Computed values

## AgAlS2 (P-4m2, No. 115)
r2SCAN+SOC results
volume: 21.2 Å³ per atom
measured: AgAlS2 (P3m1): volume 18.14 Å³/atom (diffraction)

## BiBrSr4Te2 (I4/mmm, No. 139)
GAM results
elastic Debye temperature: 179.3 K

## BiNi4P3Te4 (P3m1, No. 156)
r2SCAN+rVV10 results
formation energy: -0.12 eV per atom

## Ba2Mg2SSe3 (Pmm2, No. 25)
PET-MAD-S 1.6 (machine-learned potential) results
transverse speed of sound in a polycrystal: 2.325 km/s
elastic Debye temperature: 254.1 K

## AgAlAsAuS4 (P1, No. 1)
MACE-MPA-0+D3(BJ) (machine-learned potential) results
elastic Debye temperature: 195.7 K

## KNbO3 (P4mm, No. 99)
DFT-r2SCAN results
lowest optical phonon at the zone centre (negative if imaginary): -122.2 cm⁻¹
mean electronic relative permittivity: 5.071
long-wavelength refractive index (mean over directions): 2.252
birefringence (extraordinary less ordinary index): -0.220
measured: KNbO3 (Amm2): electronic permittivity 4.5 (single crystal, at 1060 nm, square of refractive index at 1.06 um), refractive index 2.23; KNbO3 (orthorhombic, Amm2): size of the birefringence 0.1323 (single crystal, at 1064 nm)

## Cd4MgS2Se3 (R3m, No. 160)
PET-OMAD-S+D3(BJ) (machine-learned potential) results
shear modulus (Hill average): 14.34 GPa
Young's modulus (Hill average): 39.74 GPa
elastic constant C11: 82.07 GPa
elastic constant C12: 48.71 GPa
elastic constant C13: 43.00 GPa
elastic constant C33: 88.96 GPa

## AgAuCo2Si4Sr2 (C222, No. 21)
rev-vdW-DF2 results
density of states within about 0.2 eV of the Fermi level: 0.667 states/eV per atom
spin polarisation near the Fermi level: -26.85 %
largest spin moment on one atom: 1.051 μB

## O2Ti (P2_1/c, No. 14)
DFT-r2SCAN results
volume: 24.2 Å³ per atom
measured: O2Ti (P42/mnm): volume 10.41 Å³/atom (diffraction)

## Ni2Si2Ti (I4/mmm, No. 139)
OFR2 results
density of states within about 0.2 eV of the Fermi level: 0.756 states/eV per atom

## BeHg4S4Te (R3m)
DFT-r2SCAN results
remark: without LO-TO splitting
highest zone-center phonon: 613 cm⁻¹

## CsI3Zn (Cmc2_1, No. 36), under 1.5 GPa
DFT-PBEsol results
computed smallest direct gap: 2.782 eV